crystal & space group & case & observed & method & remark & result \\
\hline
Cr2(SO4)3 & No. 148 & - & - & r²SCAN+U & - & spin moment of Cr 2.43 μB \\
ZnCr2O4 & Fd-3m & - & - & PBE+D3 & of the electrons alone, at long wavelengths & refractive index 2.46; birefringence 0.000 \\
LiSn2As2 & R-3m & - & - & revPBE+D3 & - & formation energy -0.3 eV per atom \\
Zn2In2S5 & No. 160 & on the r2SCAN+rVV10 structure & band gap = 2.62 eV (IIIa, 300 K, direct, E perpendicular to c, reflection) & LAK & - & calculated band gap 0.6 eV \\
wulfenite (PbMoO4) & - & - & volume = 14.90 Å³/atom (diffraction) & B3LYP & - & volume 16 Å³ per atom \\
Ba2Cu3O4Cl2 & No. 139 & - & volume = 19.10 Å³/atom (diffraction) & vdW-DF2 & - & volume 21 Å³ per atom \\
AgBiP2S6 & No. 2 & on the r2SCAN+rVV10 structure & band gap = 1.7 eV (powder, 295 K, diffuse reflectance) & G0W0@r²SCAN & - & calculated least direct gap 2.31 eV \\
chalcopyrite AgInTe2 & - & on the r2SCAN+rVV10 structure & smallest direct gap = 1.12 eV (300 K, absorption) & HLE17 & - & calculated least direct gap 0.69 eV \\